DFT results

fluorite calcium fluoride was studied in HSE06 hybrid DFT, where its Debye temperature equals 505 K. As measured, it has a Debye temperature of 470 K (calorimetric, fit at T near theta/2). Within B3LYP, cubic indium phosphide in #216 is found to have a Debye temperature of 309 K. As measured, it has a Debye temperature of 321 K (zincblende, 0 K). Within HSEsol, lanthanum tritelluride in #63 is found to have a Debye temperature of 194 K. In experiments on it, the Debye temperature is 180 K (from the low-temperature heat capacity, on a single crystal). Within r2SCAN0, CsCl-type TmCd is found to have a Debye temperature of 233 K. rutile-type chromium dioxide was studied in HSE06 hybrid DFT, where its Debye temperature equals 830 K. tetragonal TlSe in I4/mcm was studied in r2SCAN0, where its Debye temperature equals 141 K. Experiment gives TlSe (I4/mcm) a Debye temperature of 180 K (tetragonal). cubic niobium carbide was studied in HSEsol, where its Debye temperature equals 816 K. Experimentally, NbC (Fm-3m) has a Debye temperature of 761 K (calorimetric, per gram-atom of alloy, low-temperature heat capacity). Within HSE06+D3, alpha-yttrium is found to have a Debye temperature of 273 K. In the lab, it shows a Debye temperature of 268 K (0 K, calorimetric). fluorite-type lutetium dihydride in #225 was studied in B3LYP, where its Debye temperature equals 396 K. In experiments on LuH2 (Fm-3m), the Debye temperature is 361 K. chalcopyrite zinc tin arsenide in #122 was studied in B3LYP, where its Debye temperature equals 282 K. Measurements on ZnSnAs2 (I-42d) find a Debye temperature of 271 K (chalcopyrite, calorimetric, 0 K value, low-temperature specific heat). rock-salt titanium nitride was studied in B3LYP, where its Debye temperature equals 933 K. In the lab, TiN (Fm-3m) shows a Debye temperature of 636 K (B1, calorimetric, computed per mole of metal atoms, not per mole of all atoms, low-temperature specific heat). Within B3LYP, FeTe₂O₅Br in #14 is found to have a Debye temperature of 207 K.